Computed values

Compound, Space group, System, experimental value, Method, Remark, Formation energy per atom [eV per atom]
Pt3Ni4, C2/m, -, -, PET-OMat-S (machine-learned potential), -, -0.04
rhombohedral WS₂, -, "two-dimensional structure, 1 layer thick", -, r²SCAN, doubtful: it includes the strain energy of another functional's geometry, -0.93
HfMoN₂, P6̄m2, -, -, GGA-PBEsol, -, -0.99
LaYAl₂O₆, R32, -, -, LAK, -, -3.63
BaSrTi2O6, I4mm, -, -, MACE-MPA-0 (machine-learned potential), -, -3.26
Hf5ZrC3N3, Cm, -, -, LDA, -, -1.50
NbOSe, P6₃mc, -, -, PBE+D3(BJ), -, -1.47
HfWN2, P-6, -, -, GGA-PBEsol, doubtful, -1.09
Li₂Au₅, C2/m, -, -, GGA-PBE, doubtful: it includes the strain energy of another functional's geometry, -0.28
Ta₃NbS₈, -, two-dimensional structure, -, r²SCAN, -, -1.21
PdPtSi₂, Pmn2₁, -, -, r²SCAN, doubtful: it includes the strain energy of another functional's geometry, -0.61
Sn₃SiGe, Pm, -, -, PET-OMat-S (machine-learned potential), -, 0.09
TiTaC₂, P2/m, -, -, r²SCAN, -, -0.95
W₃Se₅S, -, two-dimensional structure, -, PET-OMAD-S+D3(BJ) (machine-learned potential), -, -0.48
Sn4GeSi3, Pm, -, -, revTPSS, -, 0.14
zircon-type ScPO₄, -, -, -, GGA-PBEsol, -, -3.03
In4TeSe2S, -, sheet, -, GGA-PBE, -, -0.47
NaCl-type CsF, -, -, "formation enthalpy = -131.7 kcal/mol (NaCl type, 298 K)", PBE+D3, -, -2.98
Ga2O3, R-3, -, Ga2O3 (C2/m): formation enthalpy = -1089 kJ/mol (298.15 K), MACE-MPA-0+D3(BJ) (machine-learned potential), -, -2.01
Pd2Pt4Ge3, Amm2, -, -, GGA-PBE, -, -0.44
Sc₅Al₂N₇, C2/m, -, -, r²SCAN, -, -1.91
Sn₂Te₂SSe, Cm, -, -, r²SCAN, doubtful: it includes the strain energy of another functional's geometry, -0.22
Ge₂BiSb₃Te₈, Pm, -, -, PET-MAD-S 1.6 (machine-learned potential), doubtful: it includes the strain energy of another functional's geometry, -0.12
Hf5Zr3C2N6, Pm, -, -, r²SCAN, -, -1.81
Li₃Al₂GaS₆, C2, -, -, PBEsol+D3, -, -1.08
HfZr₂N₃, P3̄m1, -, -, GGA-PBEsol, -, -1.97
W₂MoSi₆, Fmmm, -, -, SevenNet-0 (machine-learned potential), -, -0.47
InAlO₃, R3c, -, -, PBE+D3(BJ), doubtful: it includes the strain energy of another functional's geometry, -2.33
Co₃Au, Pm3̄m, -, -, PET-OMat-S (machine-learned potential), -, 0.15
Ag₃Sb, Pmmn, -, "formation enthalpy = 0.841 kJ/mol (extrapolated from 350–500 K, at 298 K, by a solid-state galvanic cell)", PET-OMat-S (machine-learned potential), -, 0.02
Tl₃Ag, Fm3̄m, -, -, PBE+D3(BJ), -, 0.16
GaAlNP, R3m, -, -, GGA-PBEsol, -, -0.29